Computed values

We ran PET-OMAD-S (machine-learned potential) on trigonal Al₃AsP₂ (space group No. 164) and found that its lowest optical phonon at the zone centre (negative if imaginary) is 96.25 cm⁻¹.
When monoclinic GeO₆Si₂ (space group No. 5) (under biaxial strain of -0.5% in the (001) plane) is calculated with DFT (r2SCAN) (remark: doubtful), the hole mass (harmonic mean over directions) is 3.368 m_e.
We ran PET-MAD-S 1.6 (machine-learned potential) on wurtzite GeSi (space group No. 186) (ε = -2.25% along [1-100], all other strain components zero) and found that its energy relative to the unstrained cell is 5.427 meV/atom and its uniaxial stress, positive in tension is -3.623 GPa.
In the lab, O4TaY (P2/c) shows an optical gap of 5.1 eV (at an unstated temperature, from absorption and luminescence, on a powder). When M'-type O₄TaY (under biaxial strain of -1% in the (100) plane) is calculated with HSE06@PBE, the computed band gap is 5.91 eV.
We ran DFT-PBE on orthorhombic HfMoO₅ (space group No. 31) (P = 2 GPa) (remark: doubtful) and found that its hole mass (harmonic mean over directions) is 3.649 m_e.
We ran PBE+U on monoclinic CoO₆SbSr₂ (space group No. 12) and found that its energy of formation is -2.38 eV per atom.
Measurements on HfTiO4 (orthorhombic, Pbcn) find an optical gap of 3.42 eV (film, annealed, indirect allowed transition, XPS Hf:Ti 0.38:0.62, optical absorption). When HfTiO4 (space group P-4m2) (on the lattice of HfSnO4) is calculated with DFT-PBE (remark: doubtful), the computed band gap is 2.14 eV.
We ran DFT-PBE on tetragonal Al₂Nb (space group No. 139) and found that its density of states within about 0.2 eV of the Fermi level is 0.767 states/eV per atom and its mean Fermi velocity is 4.189 10⁵ m/s.
When ZnSe0.5Te0.5 (alloy, F-43m) is measured, the band gap is 2.12 eV. We ran hybrid DFT (HSE06) on Zn2SeTe (space group P3m1) and found that its computed band gap is 1.38 eV.
When Sc3AlN4 (space group P21/m) (-3.6% biaxial strain in the (001) plane) is calculated with DFT (r2SCAN), the computed smallest direct gap is 0.339 eV.
We ran DFT-PBE on tetragonal GeHfO₈SiTi (space group No. 119) (in the HfZrSiGeO₈ lattice) and found that its hole mass (harmonic mean over directions) is 2.516 m_e.
Experiment gives unstrained CuS (P63/mmc) a volume of 17.01 Å³/atom (diffraction). We ran MACE-MPA-0 (machine-learned potential) on CuS (space group P42/mmc) (-3% uniaxial strain along [110]) and found that its volume is 17.9 Å³ per atom.
When orthorhombic GaInN₃Sc (space group No. 44) is calculated with PBEsol0, the computed band gap is 2.75 eV.
We ran DFT (LDA) on orthorhombic GeNa₂S₃ (space group No. 36) and found that its computed band gap is 2.19 eV.
We ran DFT (r2SCAN) on HfPd2 (space group I4/mmm) (remark: without LO-TO splitting) and found that its top optical phonon is 192 cm⁻¹.
In the lab, Ni (Fm-3m) shows a saturation moment per atom of 0.6 μB (bulk). When fcc Ni is calculated with DFT (LDA), the net moment is 0.59 μB per atom.
We ran PET-MAD-S 1.6 (machine-learned potential) on tetragonal Al₄Sr (space group No. 139) (+3% uniaxial strain parallel to [001]) and found that its volume is 22.4 Å³ per atom.
We ran DFT (LDA) on a two-dimensional structure of BiSbSe₂Te and found that its computed band gap is 0.82 eV.
When rhombohedral AlAs₂In₄P₃ (space group No. 160) is calculated with DFT-PBEsol, the density is 4.763 g/cm³, the mean distance to the nearest neighbour is 2.522 Å, the lattice constant a is 4.153 Å, the lattice constant c is 51.04 Å and the mean distance from the Al site to its 4 nearest neighbours is 2.475 Å.
When MoReS3Se (space group P3m1) (-1.5% uniaxial strain along [1-100]) is calculated with PBE+D3(BJ), the density of states within about 0.2 eV of the Fermi level is 0.383 states/eV per atom, the energy relative to the unstrained cell is 2.245 meV/atom and the uniaxial stress, positive in tension is -2.819 GPa.
When tetragonal Br₂ILi₃ (space group No. 139) is calculated with MACE-MPA-0 (machine-learned potential), the bulk modulus is 21 GPa.
In the lab, IKO4 (I41/a) shows a volume of 17.49 Å³/atom (diffraction). We ran DFT (r2SCAN) on scheelite-type IKO₄ and found that its volume is 17.1 Å³ per atom.
When trigonal MgPbSe₂ (space group No. 156) (in the PbCdSe₂ lattice) is calculated with HSE06@PBE, the computed band gap is 1.69 eV.
We ran DFT-PBE on cubic GeNiZr (space group No. 216) (in the TiNiGe lattice) and found that its largest spin moment on one atom is 0.000 μB, its shear modulus (Hill average) is 105.6 GPa, its Young's modulus (Hill average) is 274.1 GPa, its elastic constant C11 is 377.1 GPa and its elastic constant C12 is 149.7 GPa.